Computed values

Task: estimate the r²SCAN result for Cs2CaBr2I2 (space group I4/mmm).
Answer: volume 44.9 Å³ per atom

Task: estimate the SCAN result for Ti2GeSi3 (space group P4/mmm).
Answer: volume 14.6 Å³ per atom

Q: What does r²SCAN-L give for orthorhombic palladium monosilicide?
A: The volume is 15.0 Å³ per atom.
In the lab, it shows a volume of 14.51 Å³/atom (diffraction).

Task: estimate the HSE06 result for MgPb2Sn2Se5 (space group R3m).
Answer: volume 26.8 Å³ per atom

Task: estimate the PET-OMat-S (machine-learned potential) result for magnesium sesquicarbide (space group Pnnm) ((001)-plane biaxial strain: -1.2%).
Answer: volume 12.7 Å³ per atom

Task: estimate the GGA-PBEsol result for wolframite-type magnesium tungstate ((001)-plane biaxial strain: +2%).
Answer: volume 11.2 Å³ per atom
As measured, unstrained MgWO4 (P2/c) has a volume of 10.98 Å³/atom (diffraction).

Q: What does HSE06 give for Fr2PIBr4 (space group I4mm)?
A: The volume is 43.7 Å³ per atom.

Task: estimate the GGA-PBEsol result for LaAgOSe (space group P4/nmm) (-1% [001] uniaxial strain).
Answer: volume 19.1 Å³ per atom

Q: What does GGA-PBEsol give for lithium cobalt oxide (space group Pmmn)?
A: The volume is 8.0 Å³ per atom.
Experiment gives LiCoO2 (R-3m) a volume of 8.06 Å³/atom (diffraction).

Q: What does Hartree-Fock give for Ga2In3As3Sb2 (space group Imm2)?
A: The volume is 29.6 Å³ per atom.

Task: estimate the r²SCANh result for YPdP (space group F-43m).
Answer: volume 20.1 Å³ per atom

Q: What does PET-OMat-S+D3(BJ) (machine-learned potential) give for ZrSe2 (space group R-3m)?
A: The volume is 25.1 Å³ per atom.

Q: What does GGA-PBEsol give for altaite (lead telluride) (+2.25% [110] uniaxial strain)?
A: The volume is 33.7 Å³ per atom.
In the lab, unstrained PbTe (Fm-3m) shows a volume of 33.61 Å³/atom (298 K, diffraction).

Task: estimate the PET-OMat-S (machine-learned potential) result for Zr4TiCu (space group P4/mmm).
Answer: volume 20.3 Å³ per atom

Task: estimate the GGA-PBEsol result for Al3GaP4 (space group Amm2).
Answer: volume 21.4 Å³ per atom

Q: What does HSE06+D3 give for Cu2SnCl6 (space group R-3)?
A: The volume is 24.1 Å³ per atom.